Calculated properties

Calculations on cubic LaAlO3 with PBE+D3 yield an electron effective mass of 0.55 m₀.
Calculations on In3Ga2As5 (R3m) (-0.8% biaxial strain in the (11-20) plane) with DFT-LDA yield an energy difference ΔE with respect to the unstrained lattice of 1.265 meV/atom and an average in-plane normal stress (+ tensile, − compressive) of -1.016 GPa.
Calculations on Sr2ZrVO6 (P4/mmm, No. 123) (+3% biaxial strain in the (001) plane) with HSE yield a magnetic moment of 0.10 μB per atom.
Calculations on VNbSe4 (P-6m2, No. 187) with DFT-LDA yield a magnetic moment of 0.13 μB per atom.
With PET-OMat-S (machine-learned potential), we obtain for NaY3S3TeSe (P-6, No. 174) an E_f of -1.40 eV per atom.
Calculations on Tl2SnCl6 (Fm-3m, No. 225) with r²SCAN yield an electron effective mass of 0.48 m₀.
Calculations on hcp Pd (P63/mmc) (started as hcp) with SCAN yield an average volume per atom of 14.9 Å3/atom. When Pd (Fm-3m) is measured, the volume is 14.75 Å³/atom (diffraction).
With WC, we obtain for paramelaconite (Cu4O3) a theoretical energy band gap of 0.00 eV. In the lab, Cu4O3 (I41/amd) shows a band gap of 1.34 eV (film, UV-visible transmission).
Calculations on CoRhAs (P-62m, No. 189) (at 6 GPa) with GGA-PBEsol yield an average volume per atom of 13.0 Å3/atom. When CoRhAs (Pnma) at ambient pressure is measured, the volume is 12.99 Å³/atom (diffraction).
With GGA-PBEsol, we obtain for In3AlP2As2 (Cm, No. 8) (+1.5% biaxial strain in the (100) plane) a unit-cell parameter a of 13.63 Å, a b of 4.209 Å, a unit-cell parameter c of 7.305 Å, a theoretical density of 4.698 g/cm³, a mean nearest-neighbour (NN) spacing of 2.502 Å and a min. In–1NN distance of 2.554 Å.
Calculations on wurtzite CdSe with GGA-PBE yield a directional harmonic mean hole mass ⟨1/m_h*⟩⁻¹ of 0.171 m₀, a G_VRH of 14.68 GPa, a Hill-averaged Young's modulus of 39.74 GPa, a C11 of 65.84 GPa and a C12 of 37.71 GPa. Experimentally, it has a hole mass of 0.6 m_e, a shear modulus of 15.3 GPa, a Young's modulus of 50 GPa, a C11 of 74.1 GPa (hexagonal, single crystal, constant electric field) and a C12 of 45.2 GPa (hexagonal, point group 6mm, single crystal).
With r²SCAN, we obtain for AgIn2Sn2 (I4mm, No. 107) (-2.25% biaxial strain in the (001) plane, other dimensions held) (remark: doubtful: this method may have relaxed the cell to another structure than the given one) an electronic DOS in a window of about ±0.2 eV centered on the Fermi energy of 0.416 states/eV per atom, an energy difference ΔE with respect to the unstrained lattice of 8.825 meV/atom and an average in-plane normal stress (+ tensile, − compressive) of -2.579 GPa.
Calculations on Mg4Zn3O7 (R3m, No. 160) (at 2 GPa) with rigid-ion Morse (force field) yield an average volume per atom of 9.2 Å3/atom.
With GGA-PBE, we obtain for MgSb2O6 (P42/mnm) a directional harmonic mean hole mass ⟨1/m_h*⟩⁻¹ of 1.640 m₀.
Calculations on Ba3HfSn2O9 (P4/mmm, No. 123) (-1% biaxial strain in the (001) plane) with PET-OMat-S (machine-learned potential) yield an energy difference ΔE with respect to the unstrained lattice of 2.855 meV/atom and an average in-plane normal stress (+ tensile, − compressive) of -3.148 GPa.
With GGA-PBEsol, we obtain for Ag4PdNiSn2 (Pm) an average volume per atom of 16.7 Å3/atom.